formula  space group  case  experiment  theory  remark  result
SrRuO3 (SRO)  Imma, no. 74  -3% isotropic strain within the (001) plane  unstrained SrRuO3 (perovskite, Pnma): ordered moment = 1.4 μB (for Ru, neutron diffraction)  DFT (PBEsol)  -  density of states within about 0.2 eV of the Fermi energy 0.538 states/eV per atom; spin polarisation of the electronic states near the Fermi level -10.82 %; max. atomic spin moment ms 0.855 μB; strain energy 20.79 meV/atom; average in-plane stress (tensile positive) -9.281 GPa
CuScGaO4 (copper scandium gallium oxide)  R3m, no. 160  -  -  SevenNet-l3i5 (machine-learned potential)  -  C44 40.44 GPa; Poisson's ratio (Voigt–Reuss–Hill average) 0.377; longitudinal sound velocity vl (polycrystalline) 6.719 km s⁻¹; vt (polycrystal) 2.986 km s⁻¹; elastic-constant Debye temperature TD 443.0 K
Mn-Pt-Ni compound MnPtNi6  Pmm2, no. 25  -  -  PET-OMat-S (machine-learned potential)  -  arithmetic mean of the Voigt and Reuss shear moduli 72.13 GPa; Hill-averaged Young's modulus 190.6 GPa
wurtzite Si0.5Ge0.5  P63mc, no. 186  -  -  DFT (PBE)  -  volume 22 Å³/atom
Sc2PbSe4 (scandium lead selenide)  Pnma, no. 62  constrained to the Sc2PbS4 lattice  -  r²SCANh  -  computed direct gap Eg,dir 2.076 eV
Li2NiV3O10 (lithium nickel vanadium oxide)  Pm, no. 6  -  -  r2SCAN meta-GGA  -  computed Eg sampled on the k-grid (possibly larger than the full-zone gap, set to 0 when less than 0.1 eV) 0.53 eV
rhombohedral barium titanate  R3m, no. 160  +1% isotropic strain within the (0001) plane  -  DFT (PBE)  -  out-of-plane strain ε⊥ for the (0001) orientation -0.231 %
Ga2AlN3 (gallium aluminum nitride)  C2/c, no. 15  -  -  MACE-MPA-0 (machine-learned potential)  -  volume 9 Å³/atom
ScLiN2Cl2  P21/c, no. 14  -  -  DFT (PBEsol)  -  density of states within about 0.4 eV of the Fermi energy 0.350 states/eV per atom
CdZnF4  -  sheet  -  HSE06 hybrid DFT  -  E_vac − E_CBM 4.2 eV
galena (lead sulfide)  -  under 6 GPa  PbS (Fm-3m) at ambient pressure: highest zone-centre phonon = 65 cm⁻¹ (at 300 K)  DFT (PBE)  without LO-TO splitting  highest-frequency Γ mode without LO–TO splitting 104 cm-1
ordered InAs0.5Sb0.5  P-4m2, no. 115  -  -  r2SCAN meta-GGA  -  arithmetic mean of the Voigt and Reuss shear moduli 24.87 GPa; Hill-averaged Young's modulus 63.93 GPa; C11 88.17 GPa; C12 22.38 GPa; C13 38.49 GPa; C33 71.81 GPa
CdTe (cadmium telluride)  P63/mmc, no. 194  -  CdTe (sphalerite, F-43m): density = 5.8569 g/cm³ (298 K, X-ray density)  DFT (PBEsol)  -  theoretical density 7.296 g/cm3; average nearest-neighbour interatomic distance 3.012 Å; lattice parameter along the a axis 4.236 Å; c lattice constant 7.030 Å; mean distance between the cadmium site and the 8 closest atoms 3.138 Å
HfMgSi2O7  C2, no. 5  +1.5% uniaxial strain parallel to [010]  -  DFT (PBE)  doubtful  mh* (harmonic average over directions) 2.648 m0
VCaSi2O7  Cmcm, no. 63  -  -  PBE+U  -  volume 12 Å³/atom
NaFeO2 (sodium ferrite)  C2/m, no. 12  -1% isotropic strain within the (001) plane  unstrained NaFeO2 (R-3m): saturation moment per atom = 1.25 μB (in a saturating field, pulsed-field magnetization to 25 T)  AM05  -  net magnetization 0.0 Bohr magnetons per atom